Simulation summary

Compound	Symmetry	System	experiment	Functional	Remark	Highest optical phonon frequency at Γ [cm-1]
Ni<sub>2</sub>VSi	Pmm2, orthorhombic	-	-	PET-OMat-S (machine-learned potential)	without LO-TO splitting	333
Sb<sub>2</sub>Te<sub>3</sub>	-	two-dimensional (2D) nanosheet, in-plane strain: +2%, biaxial	-	r2SCAN meta-GGA	without LO-TO splitting	167
RuAl2	I4/mmm	-	-	GGA-PBEsol	without LO-TO splitting	452
TaWC<sub>2</sub>	P4/mmm, tetragonal	(001) biaxial strain, ε = -1.5%	-	GGA-PBEsol	without LO-TO splitting	652
awaruite (FeNi<sub>3</sub>)	-	-	-	r2SCAN meta-GGA	without LO-TO splitting	289
CaSO<sub>4</sub>	F-43m, cubic	-	CaSO4 (Cmcm): highest zone-centre phonon 1160 cm⁻¹ (Raman)	GGA-PBEsol	without LO-TO splitting	1081
tetragonal HfO<sub>2</sub>	-	(110) biaxial strain, ε = +3%	unstrained HfO2 (monoclinic, P21/c): highest zone-centre phonon 774 cm⁻¹ (highest Raman-active mode, Raman spectroscopy)	GGA-PBE	without LO-TO splitting	637
LaYO3	P3m1	-1.5% biaxial strain in the (10-10) plane, other dimensions held	-	GGA-PBEsol	without LO-TO splitting	504
rock-salt ZrN	-	-	-	rev-vdW-DF2	without LO-TO splitting	494
rock-salt NaBr	Fm-3m	+1.5% biaxial strain in the (001) plane	NaBr (Fm-3m): highest zone-centre phonon 135 cm⁻¹ (film, far-infrared transmission)	GGA-PBEsol	without LO-TO splitting	146
ordered Ge<sub>0.5</sub>Si<sub>0.5</sub>O<sub>2</sub>	Cmmm, orthorhombic	+4.5% shear, axes [001] and [010]	-	DFT-LDA	without LO-TO splitting	896
Cs2PtAuH6	Fm-3m	-	-	SevenNet-l3i5 (machine-learned potential)	without LO-TO splitting	2197
SiGe3	Cmcm	-	-	GFN1-xTB (tight binding)	without LO-TO splitting	320
GeSnC2	P-6m2	-	-	rev-vdW-DF2	without LO-TO splitting	849
ordered Ge<sub>0.125</sub>Si<sub>0.875</sub>	P-43m, cubic	(001) biaxial strain, ε = -2.25%	-	SCAN	without LO-TO splitting	525
ThOs2Si2	I4/mmm	+3% uniaxial strain along [001]	-	GGA-PBEsol	without LO-TO splitting	390